Computed values

Mg5ZnO6 [Cmmm], +1% biaxial strain in the (001) plane, other dimensions held | DFT (PBEsol) (remark: without LO-TO splitting) | ω_max(Γ) 550 cm^-1
layered lithium cobalt oxide [R-3m] | DFT (r2SCAN) (remark: without LO-TO splitting) | ω_max(Γ) 609 cm^-1 [experiment: highest zone-centre phonon = 594 cm⁻¹ (powder, Raman mapping)]
ScInN2 [R-3m] | DFT (PBE) (remark: without LO-TO splitting) | ω_max(Γ) 564 cm^-1
Ca3CdO4 [Cmmm], -1.5% axial strain along [100] at fixed cross-section | DFT (PBEsol) (remark: without LO-TO splitting) | ω_max(Γ) 476 cm^-1
tantalum arsenide (TaAs) [I41md], (001)-plane biaxial strain: -1.5% | DFT (PBE) (remark: without LO-TO splitting) | ω_max(Γ) 257 cm^-1 [experiment: unstrained TaAs (non-centrosymmetric body-centred tetragonal, I41md): highest zone-centre phonon = 260.9 cm⁻¹ (single crystal, 300 K, polarized Raman scattering)]
LiPdGa2 [Fm-3m], +2.4% biaxial strain in the (001) plane, other dimensions held | PET-MAD-S 1.6 (machine-learned potential) (remark: without LO-TO splitting) | ω_max(Γ) 333 cm^-1
Mg3ZnS4 [Cm] | DFT (PBE) (remark: without LO-TO splitting) | ω_max(Γ) 351 cm^-1
V2SiN2S2 [P-6m2], (0001)-plane biaxial strain: -0.8% | DFT (PBE) (remark: without LO-TO splitting) | ω_max(Γ) 920 cm^-1
Li2AgIn [F-43m] | vdW-DF-C09 (remark: without LO-TO splitting) | ω_max(Γ) 372 cm^-1
WS2, sheet, -2% biaxial strain in its plane | SevenNet-0 (machine-learned potential) (remark: without LO-TO splitting) | ω_max(Γ) 416 cm^-1
HfIn [Pm-3m] | PET-OMat-S (machine-learned potential) (remark: without LO-TO splitting) | ω_max(Γ) 142 cm^-1
Ta7TiC8 [Pmmm] | PET-OMat-S (machine-learned potential) (remark: without LO-TO splitting) | ω_max(Γ) 646 cm^-1
molybdenum ditelluride (MoTe2), 2D form, biaxial strain ε_∥ = -2.4% | DFT (LDA) (remark: without LO-TO splitting) | ω_max(Γ) 301 cm^-1
SrZrO3 [Pm-3m], at 5 GPa | DFT (PBE) (remark: without LO-TO splitting) | ω_max(Γ) 582 cm^-1
rubidium bromide (RbBr) [P63/mmc] | DFT (PBE) (remark: without LO-TO splitting) | ω_max(Γ) 86 cm^-1 [experiment: RbBr (Fm-3m): highest zone-centre phonon = 88 cm⁻¹ (film, far-infrared transmission)]
AlB2-type TaB2 [P6/mmm], +1.5% biaxial strain in the (0001) plane | LAK (remark: without LO-TO splitting) | ω_max(Γ) 741 cm^-1
iridium oxide (IrO2), 2D form | DFT (LDA) (remark: without LO-TO splitting) | ω_max(Γ) 590 cm^-1
InGaAl2N4 [P-42m], P = 2.5 GPa | MACE-MPA-0+D3(BJ) (machine-learned potential) (remark: without LO-TO splitting) | ω_max(Γ) 696 cm^-1
KLiTe2 [P63/mmc], at 1.5 GPa | PET-OMAD-S (machine-learned potential) (remark: without LO-TO splitting) | ω_max(Γ) 208 cm^-1
InBSb2 [R3m] | MACE-MPA-0 (machine-learned potential) (remark: without LO-TO splitting) | ω_max(Γ) 459 cm^-1
Ga2AlBAs4 [P3m1] | GFN1-xTB (tight binding) (remark: without LO-TO splitting) | ω_max(Γ) 598 cm^-1
Cs2PdC2 [P-3m1] | DFT (PBEsol) (remark: without LO-TO splitting) | ω_max(Γ) 1843 cm^-1 [experiment: highest zone-centre phonon = 1841 cm⁻¹ (powder, Raman)]
BaCaTi2O6 [R3m] | SevenNet-l3i5+D3(BJ) (machine-learned potential) (remark: without LO-TO splitting) | ω_max(Γ) 803 cm^-1
lanthanum lutetium oxide (LaLuO3) [P3m1] | MACE-MPA-0 (machine-learned potential) (remark: without LO-TO splitting) | ω_max(Γ) 504 cm^-1